Calculated properties

* B2 MgAu (Pm-3m): r2SCAN meta-GGA calculated Eg 0.0 eV
* hexagonal niobium diboride(10-11) surface, 4.2 Å film: GGA-PBEsol density of states N(E) averaged over approximately EF ± 0.2 eV 0.279 states/eV per atom
* Na3Ag2Cl5 (R-3m), (11-20) surface, 8.1 Å film: GGA-PBE average nearest-neighbor distance ⟨dNN⟩ 2.657 angstrom, vertical distance between the film's topmost and bottommost nuclei 6.271 angstrom, shortest interatomic contact 2.528 angstrom
* TiAlGa2O6 (R3): GGA-PBEsol net spin moment 0.1 Bohr magnetons per atom
* MnCoAlSi(110) surface (F-43m), 4.0 Å film: GGA-PBEsol (remark: doubtful) surface formation energy 2.4 J/m2
* Pd₄Ni₂Si₃(010) surface (Amm2), 15.9 Å film: GGA-PBEsol workfunction 4.8 eV
* HfZrGe₂O₈ (Cm): GGA-PBE directional harmonic mean hole mass ⟨1/mh*⟩⁻¹ 2.368 m_0
* HfOS (P213), (001) surface, 5.6 Å film: HSE06@PBE calculated Eg 3.8 eV
* beta-silicon nitride: PBEsol+D3(BJ) calculated minimum vertical band gap 4.380 eV; vs measured: Si3N4 (cubic spinel, Fd-3m): band gap = 4.8 eV (powder, soft X-ray absorption and emission spectroscopy)
* magnesium oxide (MgO), (110) face, 13.4 Å film: GGA-PBEsol calculated Eg 2.2 eV; vs measured: bulk MgO (NaCl type, Fm-3m): band gap = 8.0 eV
* Cu₂InGaO₄(10-10) surface (P-3m1), 13.6 Å film: rSCAN EA 4.5 eV
* orthorhombic magnesium silicon nitride(010) surface (Pna2₁), 16.2 Å film: PET-OMat-S+D3(BJ) (machine-learned potential) surface formation energy 2.4 J/m2
* WMoS₂Se₂ (Cm): optB88-vdW average electron effective mass 0.59 m_0
* Al₄As₃PO₁₆ (I-4): GGA-PBE mean atomic volume 17 A^3/atom
* WSiC₂ (P3m1), Nb substitutional on W (Nb_W) (site 1 of 2), 1 in 8: GGA-PBE density of states N(E) averaged over approximately EF ± 0.4 eV 0.329 states/eV per atom
* MgZnSe2, (11-20) film, about 10 Å thick: revPBE+D3(BJ) calculated minimum vertical band gap 2.449 eV
* In₆PNAs₂Sb₂ (P1): GGA-PBE heat of formation -0.1 eV/atom
* TiSSe (P-3m1), Cl substituting for S, 1 in 8: PET-MAD-S 1.6 (machine-learned potential) (remark: doubtful: it includes the strain energy of another functional's geometry) substitution energy E_sub -0.8 eV
* Zn2Sn2GeO8 (C2/m): MACE-MPA-0 (machine-learned potential) wavenumber of the lowest-lying optical phonon at the Brillouin zone centre (negative if imaginary) 85.33 cm^-1
* WMo₂S₆, neutral Mo antisite on the W site (Mo_W) in a sheet, 36-atom cell, from the pure elements: PET-OMat-S (machine-learned potential) formation energy -0.2 eV
* Sn₃Si₅GeC₉ (P31m): TPSS directional harmonic mean hole mass ⟨1/mh*⟩⁻¹ 0.465 m_0
* LiCrPBr (P3m1): GGA-PBEsol lattice parameter along the a axis 3.519 angstrom, unit-cell edge length c 6.475 angstrom, density 4.059 g/cm3, average nearest-neighbor distance ⟨dNN⟩ 2.506 angstrom, shortest interatomic contact 2.353 angstrom
* germanium phosphide (GeP) (C2/m), freestanding sheet, 2 layers: PBE+D3(BJ) average nearest-neighbor distance ⟨dNN⟩ 2.360 angstrom, vertical distance between the top and bottom atoms 11.04 angstrom, mean interlayer d-spacing 6.107 angstrom
* InGaS₂ (R3m), freestanding sheet, 3 layers: HSE06@PBE calculated Eg 1.9 eV
* MoSeTe (P3m1), neutral Te vacancy (V_Te) (site 1 of 4), 36-atom cell, from the pure elements: SevenNet-0 (machine-learned potential) (remark: doubtful: it includes the strain energy of another functional's geometry) formation energy 1.7 eV
* wurtzite BAs (P63mc), neutral B vacancy, 36-atom cell, B-rich: GGA-PBEsol formation energy 2.1 eV
* Cu₄NH (P-42m), neutral interstitial Li atom (Liᵢ), under +1.2% of biaxial strain in the (001) plane, 24-atom cell, from the pure elements: vdW-DF2 (remark: doubtful: it relaxed to a cell whose proportions differ from the given one's by over 8%) formation energy -0.7 eV
* MoPBr (R3m): PBE+D3(BJ) lattice parameter along the a axis 3.220 angstrom, unit-cell edge length c 18.20 angstrom, density 6.306 g/cm3, average nearest-neighbor distance ⟨dNN⟩ 2.486 angstrom, mean interlayer d-spacing 6.066 angstrom
* PbZrSeS2 (Pm): rev-vdW-DF2 S–neighbour distance averaged over the 3 closest atoms 2.604 angstrom, Se–neighbour distance averaged over the 3 closest atoms 2.757 angstrom
* Hf₂ZrCN₂ (P3m1), neutral Hf vacancy (V_Hf) (next to 3 C and 3 N), 24-atom cell, from the pure elements: optB88-vdW (remark: doubtful: it includes the strain energy of another functional's geometry) formation energy 4.8 eV
* Y3Ru (Pnma), (010) surface, 4.5 Å film: GGA-PBEsol surface formation energy 1.0 J/m2
* La₆PbSn (P4/mmm): GGA-PBE K0 41 GPa